First-principles data

Zn2Ga4Al5 in P-1 was studied in r²SCAN, where its C44 equals 23.7 GPa, its C55 equals 15.9 GPa, its C66 equals 31.8 GPa, its C14 equals 4.2 GPa, its C15 equals -0.6 GPa and its C16 equals 0.2 GPa.
CuInSe2 in I-42m, no. 121 was studied in r2SCAN+rVV10, where its electron eff. mass (ab plane) equals 0.26 mₑ and its conduction-band effective mass along c equals 0.29 mₑ. In experiments on CuInSe2 (I-42d), the electron mass is 0.09 m_e (n-type). In experiments on CuInSe2 (chalcopyrite, I-42d), the electron mass is 0.08 m_e (Shubnikov-de Haas effect).
Within r2SCAN+U, Na2PbUF8 in Pmmm is found to have a 6s-projected electron count per Pb site in the occupied bands of 1.9, a centroid of the occupied Pb 6s PDOS (E_VBM = 0) of -5.47 eV, a 6p-projected electron count per Pb site in the occupied bands of 0.7, a centroid of the occupied Pb 6p PDOS (E_VBM = 0) of -4.49 eV, a 6d-projected electron count per U site in the occupied bands of 1.1 and a centroid of the occupied U 6d PDOS (E_VBM = 0) of -5.73 eV.
Within r²SCAN, Na3PaO4 in Fmmm, no. 69 is found to have a bandgap pressure coefficient α_P of -0.2 meV/GPa, a calculated band-gap deformation potential dE_g/d ln V of 0.01 eV, a calculated direct band gap deformation potential ∂E_g,dir/∂ln V of 0.28 eV and an inverse volume compressibility of 66.7 GPa.